compound	symmetry	case	method	calculated band gap Eg [eV]	experiment
AlIn₃P₂AsSb	P1	uniaxial [010] strain of +2%	PBEsol+D3	0.36	-
Sc₃VO₄Br₄	Fmm2	1.5 GPa	HSE06+D3(BJ)	3.07	-
BeCd₃S₂Se₂	R3m	-	GW (G0W0@r²SCAN)	1.95	-
MgNbPt₂	P4/mmm	-	optB88-vdW	0.00	-
BeMgZn2S4	P-42m	-0.5% biaxial strain in the (100) plane	MS1	3.55	-
SnSi₃	P-4m2	uniaxial [100] strain of +1.5%	evGW0@r²SCAN	0.79	-
Zr3S2Se4	P-3m1	+1% biaxial strain in the (0001) plane	HSE06+D3(BJ)	0.83	-
CdHgSe₂	R3m	-	HSE06	0.48	-
Cs₂ThAu₂Se₄	C2/m	lattice parameters set to Rb₂ThAu₂Se₄ values	GGA-PBEsol	0.66	-
GeSi3	Pmn21	-	ωB97X	5.21	-
PtSb₂ (platinum diantimonide)	Fm-3m	-	HSE03	0.00	PtSb2 (Pa-3): band gap 0.07 eV (295 K)
Nb4Mo	I4/m	-0.5% biaxial strain in the (001) plane	HSE06	0.00	-
Rb5CuSb2	R-3m	-	TASK	2.55	-
CdMg₂S₃	Cc	-	LDA	2.30	-
MoRhP	P-62m	-	HSE06	0.00	-
SrH4O2BrCl	Cm	-	MS0	5.63	-
SeS₂ (selenium disulfide)	C2	-	r²SCAN+D3(BJ)	1.73	-
Mg₄IrCu	I422	-	HSE12s	0.00	-
BaSbO₃	R-3	-2.25% (11-20) biaxial strain, out-of-plane dimension fixed	GW (G0W0@r²SCAN)	1.71	unstrained BaSbO3 (breathing-distorted cubic perovskite, Fm-3m): smallest direct gap 2.54 eV (powder, 300 K, diffuse reflectance spectroscopy)
Ba₂In₃Ge	R-3m	-	AM05	0.00	-
cinnabar (mercuric sulfide)	P3₂21	-	evGW@r²SCAN	2.35	band gap 2.0 eV (red form)
AgI (silver(I) iodide)	Cmme	-	GW (G0W0@HSE06)	3.54	AgI (phase not stated): band gap 2.8 eV (298 K)
BeZn2Te3	Cc	-	HSE06	2.83	-
SrCu₂O₃	Cmmm	-	PBEsol+DMFT	1.22	-
Cd2SeS	P-4m2	-	evGW0@r²SCAN	1.69	-
LiLa₂CuO₂Te₂	P-4m2	-	rMS-RPBEl	1.86	-
HfSiC2	R3m	-	PBE0	2.77	-
Zr₆WPt	I4/mmm	uniaxial [110] strain of -0.8%	r²SCAN+SOC	0.00	-
MgAgSe2O6	C2/m	-	HSE12	0.00	-
KTaO3	Pm-3m	-1.5% biaxial strain in the (110) plane	HSE06	3.49	unstrained KTaO3 (Pm-3m): band gap 3.5 eV (powder, diffuse reflectance)
BeZnSe₂	P-4m2	-	B1WC	3.36	-
LiO	P42/mnm	at 6 GPa	GGA-PBEsol	3.25	LiO (P63/mmc) at ambient pressure: optical gap 3.0 eV (powder, 295 K, UV/Vis diffuse reflectance)